{"formula": "Mo2SeS3", "sg": "Cm", "measured": "Mo2SeS3 (alloy, P63/mmc): optical gap 1.79 eV (1 layer, photoluminescence)", "xc": "vdW-DF-C09", "theoretical Eg [eV]": 0.74}
{"formula": "HfGeSi4N8", "sg": "I-4", "xc": "HSE06@PBE", "theoretical Eg [eV]": 3.89}
{"formula": "2H-molybdenum ditelluride", "case": "two-dimensional crystal, 1 monolayer", "measured": "MoTe2 (P63/mmc): optical gap 1.1 eV (nanostructure, 1 layer, absorption spectrum)", "xc": "PBE0@PBE", "theoretical Eg [eV]": 2.34}
{"formula": "ordered Si0.5Ge0.25Sn0.25", "sg": "R3m", "case": "(11-20) surface, H-capped slab of thickness 8.3 Å", "xc": "PBE+D3(BJ)", "theoretical Eg [eV]": 1.22}
{"formula": "Si5Ge2CSn2", "sg": "Imm2", "xc": "DFT-PBE", "theoretical Eg [eV]": 0.00}
{"formula": "HfZrTiN3", "sg": "P3m1", "case": "(11-20) surface, 4.7-Å-thick slab", "xc": "DFT-PBEsol", "theoretical Eg [eV]": 0.00}
{"formula": "GaAlN2", "sg": "P3m1", "case": "(11-20) surface, 6.3 Å film", "xc": "HSE06@PBE", "theoretical Eg [eV]": 3.52}
{"formula": "sodium bismuth sulfide", "sg": "Fdd2", "case": "(100) surface, 8.1-Å-thick slab", "measured": "NaBiS2 (alloy, Fm-3m): band gap 1.4 eV (nanostructure, optical absorption)", "xc": "HSE03", "theoretical Eg [eV]": 2.30}